Hf₂LaCsS₆ (No. 12)
functional: DFT (r2SCAN)
total magnetic moment per atom: 0.00 μB per atom

Ca4GdO(BO3)3 (Cm)
functional: DFT (PBE)
total magnetic moment per atom: 0.00 μB per atom

LiFe6PdN2 (Cmme)
functional: DFT (r2SCAN)
total magnetic moment per atom: 1.68 μB per atom

Lu₄O₄SeS (No. 15)
functional: DFT (PBE)
total magnetic moment per atom: 0.00 μB per atom

Cr₂H₂F₃ (No. 15)
functional: DFT (r2SCAN)
total magnetic moment per atom: 0.00 μB per atom

Fe₃Li₅O₈ (No. 22)
functional: r2SCAN+U
total magnetic moment per atom: 0.19 μB per atom

TiMnLiI₆ (No. 146)
functional: r2SCAN+U+rVV10
remark: the magnetic order is undecided
total magnetic moment per atom: 0.67 μB per atom

OsCs₂O₂Cl₄ (No. 139)
functional: r2SCAN+rVV10
total magnetic moment per atom: 0.00 μB per atom

BeCo₂Ti (No. 225)
functional: DFT (PBE)
total magnetic moment per atom: 0.00 μB per atom

gadolinium borate (No. 14)
functional: DFT (r2SCAN)
total magnetic moment per atom: 0.00 μB per atom
observed: GdBO3 (C2/c): saturation moment per atom = 1.32 μB (powder, 2 K, magnetisation saturated in 9 T)

LuBiSe3 (R3m)
functional: r2SCAN+rVV10
total magnetic moment per atom: 0.00 μB per atom

Tl₅AsS₄ (No. 8)
functional: r2SCAN+rVV10
total magnetic moment per atom: 0.00 μB per atom

Ni₂MnMg (No. 225)
functional: DFT (PBE)
total magnetic moment per atom: 1.13 μB per atom

strontium diazenide (No. 139)
functional: hybrid DFT (HSE06)
total magnetic moment per atom: 0.00 μB per atom

Ba8PdTe5O24 (R3m)
functional: DFT (r2SCAN)
total magnetic moment per atom: 0.05 μB per atom

K2ZrGe2O7 (C2/c)
functional: DFT (r2SCAN)
total magnetic moment per atom: 0.00 μB per atom

Ti₂Fe₃Mg₃O₁₂ (No. 1)
functional: DFT (r2SCAN)
remark: the magnetic order is undecided
total magnetic moment per atom: 0.00 μB per atom

omega-zirconium
functional: DFT (r2SCAN)
total magnetic moment per atom: 0.00 μB per atom

Be₂BaP₂ (No. 164)
functional: DFT (PBE)
total magnetic moment per atom: 0.00 μB per atom

ReVO₆ (No. 7)
functional: r2SCAN+rVV10
total magnetic moment per atom: 0.00 μB per atom

Pa3Au (Cccm)
functional: DFT (r2SCAN)
total magnetic moment per atom: 0.00 μB per atom

Be₂Sr₂SbAs₃ (No. 44)
functional: DFT (PBE)
total magnetic moment per atom: 0.00 μB per atom

tin monosulfide (No. 166)
functional: r2SCAN+rVV10
total magnetic moment per atom: 0.00 μB per atom

K₂NiC₂O₆ (No. 166)
functional: r2SCAN+rVV10
total magnetic moment per atom: 0.00 μB per atom

H₃Br₄O₂Cl (No. 1)
functional: HSE06+D3
total magnetic moment per atom: 0.00 μB per atom

Sn₂PtBaAs (No. 107)
functional: DFT (PBE)
total magnetic moment per atom: 0.00 μB per atom

orthorhombic antimony triselenide
functional: r2SCAN+rVV10
total magnetic moment per atom: 0.00 μB per atom

CrCs₄S₅ (No. 9)
functional: DFT (PBE)
total magnetic moment per atom: 0.20 μB per atom

Ti3Al (Fm-3m)
functional: DFT (r2SCAN)
total magnetic moment per atom: 0.61 μB per atom

Ca5Mo2As4S2 (C2/m)
functional: DFT (r2SCAN)
total magnetic moment per atom: 0.00 μB per atom

manganese(IV) oxyhydroxide (No. 8)
functional: r2SCAN+rVV10
total magnetic moment per atom: 0.00 μB per atom

CrKSe (No. 129)
functional: r2SCAN+rVV10
total magnetic moment per atom: 0.00 μB per atom